Computed values

GGA-PBEsol predicts that CaMg14Mn in Amm2 has a density of electronic states g(E) within roughly 0.4 eV on either side of the Fermi level of 0.522 states/eV per atom, a spin polarisation near the Fermi level of -17.22 % and a maximum local spin moment of 3.715 μ_B. SevenNet-0 (machine-learned potential) predicts that ordered Si1.5Sn0.5C in P3m1 has a volume of 15.6 Å³/atom. PET-OMAD-S (machine-learned potential) gives the (110) face of Hf3TiC2N2 in P4mm (9.1 Å thick) an E_surf of 1.55 J/m^2. PET-OMat-S+D3(BJ) (machine-learned potential) gives Li3PSeS3 in Cm a ΔEf of -0.98 eV atom⁻¹. RPBE gives ordered Zr0.5Ti0.5S in P4mm (remark: doubtful: it includes the strain energy of another functional's geometry) a ΔEf of -1.21 eV atom⁻¹. GGA-PBEsol gives Ga on the Si site (Ga_Si) in thortveitite-type yttrium pyrosilicate (substitution level 1/6) a ΔE_sub of 5.77 eV. Measurements on bulk GeO2 (rutile, P42/mnm) find a band gap of 4.68 eV. GLLB-SC gives the (100) face of tetragonal germania (8.9 Å thick) a calculated direct gap Eg,dir of 4.362 eV. r²SCAN gives Cs2Pd2PtS4 in Fmmm (remark: doubtful: it includes the strain energy of another functional's geometry) a mixing energy relative to Cs2Pt3S4 and Cs2Pd3S4 in the Fmmm structure of -3.748 meV/atom. GGA-PBEsol predicts that N on the O site (N_O) (6-fold site) in Ba3SrNb2O9 in P-3m1 (substitution level 1/18) (remark: doubtful) has a maximum local spin moment of 0.599 μ_B. GGA-PBE gives a neutral O-site vacancy (V_O) (site 3 of 4) in Y2TaNbO8 in P2 (24-atom simulation cell) a largest atomic shift in the host crystal of 0.208 Å. TPSS predicts that Sb on the Ir site (Sb_Ir) in pyrite iridium disulfide (25% Sb doping) has a density of electronic states g(E) within roughly 0.4 eV on either side of the Fermi level of 0.511 states/eV per atom. LDA predicts that the (110) surface of AlInGaPSb2 in C2221 (11.5 Å film) (remark: doubtful: it includes the strain energy of another functional's geometry) has an E_surf of 0.75 J/m^2. Measurements on CaF2 (Fm-3m) find a = 5.462 Å (X-ray powder diffraction standard) and a density of 3.18 g/cm³ (CaF2 type). r²SCAN gives fluorite calcium fluoride an a-axis lattice constant of 5.451 Å, a calculated density of 3.202 g/cm3, a nearest-neighbor distance averaged over all atoms of 2.360 Å and a mean nearest-neighbour (NN) distance of calcium for a coordination number of 8 of 2.360 Å. GGA-PBE gives P on the Se site (P_Se) in a sheet of molybdenum diselenide (12.5% P doping) (remark: doubtful: the moment doesn't fit the electron count, so bands are partly filled on this k-mesh) a calculated maximum gap around the Fermi energy of 1.086 eV and a calculated gap between the highest occupied and lowest unoccupied levels of 0.000 eV. GGA-PBE gives Li5TiP3 in P-1 an a-axis lattice constant of 5.874 Å, a b of 7.156 Å and a unit-cell parameter c of 8.228 Å. GGA-PBE gives the (001) face of CaBi2 in Cmcm (9.0 Å thick) (remark: doubtful: it includes the strain energy of another functional's geometry) an E_surf of 0.46 J/m^2. When Ag (Fm-3m) is measured, the volume is 17.05 Å³/atom (293 K, diffraction). vdW-DF predicts that silver has a volume of 19.4 Å³/atom. As measured, BiFeO3 (R3c) has a volume of 12.47 Å³/atom (295 K, diffraction). GGA-PBE predicts that R-phase bismuth ferrite (remark: not the ground state) has a volume of 12.4 Å³/atom. r²SCAN gives F on the N site (F_N) in Nb2Cr2CN in P4mm (substitution level 1/4) a density of electronic states g(E) within roughly 0.4 eV on either side of the Fermi level of 0.451 states/eV per atom. r²SCAN gives WMo2 in C2/m a density of electronic states g(E) within roughly 0.4 eV on either side of the Fermi level of 0.536 states/eV per atom. r²SCAN gives Cu on the Zn site (Cu_Zn) in ordered Mg0.75Zn0.25O in C2/m (substitution level 1/4) an a-axis lattice constant of 9.899 Å, a b of 2.993 Å, a unit-cell parameter c of 5.140 Å, a ⟨d⟩ from the doped site to its 6 NNs of 2.132 Å and a volume change per atom of -0.159 %. GGA-PBE gives a (010) film of TiSi (about 8 Å thick) a work function Φ of 3.58 eV. GGA-PBE predicts that the (11-20) face of θ-tantalum nitride (5.9 Å thick) has an E_surf of 3.00 J/m^2. GGA-PBEsol gives the (101) face of ZrGeSb in P4/nmm (3.5 Å thick) a nearest-neighbor distance averaged over all atoms of 2.724 Å, a z_max − z_min of the slab's atomic positions of 2.394 Å and a minimum distance between any two atoms of 2.453 Å.